First-principles data

Crystal, Symmetry, Functional, V/N [Å3/atom], experimental value
yttrium thiophosphate, C2/m, r2SCAN+rVV10, 25, YPS4 (I41/acd): volume 22.47 Å³/atom (diffraction)